[r2SCAN+rVV10] BaTh(PO4)2 [C2/c]: crystallographic density D_x = 5.82 g/cc, formation energy ΔE_cp relative to the most competing phases = -62 meV per atom, cohesive energy = 6.48 eV per atom
[r2SCAN meta-GGA] Na3Tl2OsO6 [C2/m]: calculated band-gap energy = 0.00 eV
[r2SCAN meta-GGA] Sc2TiRh5B2 [P4/mbm]: formation energy from the elements = -0.94 eV per atom
[r2SCAN meta-GGA] Ba2FeO4 [C2/m] (remark: the crystal is unstable): ΔE for O2 release = 2.99 eV per molecule
[r2SCAN+U] Co3As2O6 [I-43m]: crystallographic density D_x = 4.19 g/cc
[r2SCAN+rVV10] Na2NiO2 [Cmc21], spin polarization neglected: B_0 = 85 GPa
[r2SCAN meta-GGA] KCuZrTe3 [Cmcm]: formation energy from the elements = -0.96 eV per atom
[DD-r2SCANH with spin-orbit coupling] Tl2HfO3 [Cmcm]: DD-r²SCANH direct–fundamental gap difference E_g,dir − E_g = 0.49 eV
[r2SCAN+rVV10] V2OF5 [P1] (remark: the magnetic order is undecided): maximum local moment m_max = 1.34 μ_B, saturation magnetization = 0.00 T, energy gain of the FM state over the most stable alternative spin configuration = -1 meV per magnetic atom
[DFT (PBE)] Ti2NbInB4 [P3m1], spin polarization neglected: crystallographic density D_x = 6.24 g/cc, cohesive energy = 6.40 eV per atom, density of states at the Fermi level = 0.25 per eV per atom
[r2SCAN meta-GGA] Sr2FeMoO6 (SFMO) [I4/m]: total magnetic moment per atom = 0.40 μ_B/atom; vs lab value: saturation moment per atom = 0.31 μB (double perovskite, bulk, reduced by Fe/Mo anti-site disorder)
[r2SCAN+rVV10] BiMgO2Cl [Amm2]: crystallographic density D_x = 5.91 g/cc, cohesive energy = 4.28 eV per atom
[r2SCAN+U] Li2MnSiO4 (lithium manganese silicate) [Cc]: maximum local moment m_max = 4.00 μ_B, saturation magnetization = 0.00 T, energy gain of the FM state over the most stable alternative spin configuration = -36 meV per magnetic atom
[HSE06 hybrid DFT] CsBa4Au3Sb2 [R3m]: calculated minimum vertical gap between the valence and conduction bands = 0.64 eV
[r2SCAN meta-GGA] Sc6RhTe2 [P-62m]: cell volume per atom = 22.1 Å³ per atom; vs lab value: volume = 22.00 Å³/atom (diffraction)
[r2SCAN+rVV10] KAuS [Cmcm]: crystallographic density D_x = 5.65 g/cc, cohesive energy = 3.45 eV per atom
[DFT (PBE)] CaFeOS [P63mc]: cell volume per atom = 16.9 Å³ per atom; vs lab value: volume = 17.29 Å³/atom (293 K, diffraction)
[r2SCAN+rVV10] Ag2TcCl6 [R-3]: cell volume per atom = 22.4 Å³ per atom
[DFT (PBE)] Na3Cd2IrO6 [C2/m]: crystallographic density D_x = 6.24 g/cc, formation energy ΔE_cp relative to the most competing phases = -69 meV per atom, cohesive energy = 3.76 eV per atom, density of states at the Fermi level = 0.13 per eV per atom
[r2SCAN+rVV10] Tl2PtI4Cl2 [P21/c]: formation energy from the elements = -0.64 eV per atom
[r2SCAN meta-GGA] PtIrF8 [P2]: cell volume per atom = 13.0 Å³ per atom
[r2SCAN+rVV10] TlAgCdSe2 [P21/m]: crystallographic density D_x = 7.32 g/cc, formation energy ΔE_cp relative to the most competing phases = 31 meV per atom, cohesive energy = 2.89 eV per atom
[r2SCAN+rVV10] CsLaCu2Se4 [Pc]: calculated band-gap energy = 0.91 eV
[HSE06 hybrid DFT] ZrTiO4 [I41/amd]: cell volume per atom = 12.2 Å³ per atom
[HSE06 hybrid DFT] Ca2Hf3Ta2O13 [P1]: calculated band-gap energy = 5.42 eV
[r2SCAN meta-GGA] Sr2MnAlAsO3 [P4/nmm]: cell volume per atom = 15.2 Å³ per atom
[r2SCAN meta-GGA] U4TiC3 [R-3m] (remark: the magnetic order is undecided): total magnetic moment per atom = 0.25 μ_B/atom
[r2SCANh] NaInSe2 [R-3m]: cell volume per atom = 23.9 Å³ per atom; vs lab value: volume = 23.79 Å³/atom (diffraction)
[r2SCAN meta-GGA] MnUF6 [R-3]: crystallographic density D_x = 4.60 g/cc, cohesive energy = 5.30 eV per atom
[r2SCAN meta-GGA] Zr2Hg3Cd3 [R-3m]: total magnetic moment per atom = 0.00 μ_B/atom
[r2SCAN+U] K2CoBr4 [P21/m]: total magnetic moment per atom = 0.00 μ_B/atom
[r2SCAN meta-GGA] Li4Ba3Cu2S6 [I4/mmm]: calculated band-gap energy = 1.01 eV